Simulation summary

Calculations on NiCoRu2 in Pmmm with WC yield a calculated energy gap of 0.00 eV.
Calculations on Co6WAl in P-6m2 with PET-OMat-S (machine-learned potential) yield an average volume per atom of 11.4 Å3/atom.
Calculations on CoPtFe2 in Cmmm with LDA yield a total magnetic moment per atom of 1.77 μB/atom.
With PBE, we obtain for HfZr3O8 in I-42m (-2.4% biaxial strain in the (001) plane) a (001) out-of-plane strain of 1.211 %.
Calculations on Ni2NbSc in Pm (+3% uniaxial strain along [001]) with RPBE yield a calculated energy gap of 0.00 eV.
Calculations on ZrNiLi2O4 in C2/m (-2.4% uniaxial strain along [010], other dimensions held) with PBE yield an average distance from each atom to its closest neighbor of 2.051 Å, a d_min(Ni–first shell) of 2.111 Å and a longest Ni bond length in the first coordination shell of 2.130 Å.
With PET-OMat-S (machine-learned potential), we obtain for Co3TlN in Pm-3m an E_form of 0.14 eV/atom.
With revPBE, we obtain for ordered Sn0.5Ge0.5Se0.25Te0.75 in Cm (-1% uniaxial strain along [001]) a calculated energy gap of 0.28 eV.
Calculations on ordered Si0.75Ge0.25O2 in C2 with SCAN yield a reciprocal of the direction-averaged inverse hole effective mass of 2.362 m_e.
With PBEsol, we obtain for In2P3 in C2/m (on the lattice of Au2P3) an electronic density of states near the Fermi level (within about 0.2 eV) of 0.387 states/eV per atom.
Calculations on ordered Ba0.5Sr0.5TiO3 in Fm-3m (-1.2% biaxial strain in the (110) plane) with rigid-ion Morse (force field) yield an energy relative to the unstrained structure of 4.026 meV per atom and an average in-plane stress (σxx + σyy)/2 (tensile > 0) of -4.392 GPa.
With PBEsol+D3(BJ), we obtain for a 2D form of InS (remark: doubtful) a reciprocal of the direction-averaged inverse hole effective mass of 2.872 m_e.
With PBEsol, we obtain for Pt2Co3W5 in P4/mmm (remark: doubtful: it includes the strain energy of another functional's geometry) an E_form of -0.07 eV/atom.
With PBE, we obtain for SnCSiO6 in P2 a reciprocal of the direction-averaged inverse hole effective mass of 2.507 m_e.
Calculations on ordered In0.5Ga0.5N in P-4m2 (+1% biaxial strain in the (001) plane, other dimensions held) with PBE+D4 yield a calculated energy gap of 0.24 eV. Measurements on In0.5Ga0.5N (alloy, wurtzite, P63mc) find a band gap of 1.75 eV (film, 295 K, optical absorption).
With PBEsol, we obtain for Ga4AgAu in Pmn21 (+1.6% biaxial strain in the (010) plane) a calculated energy gap of 0.00 eV.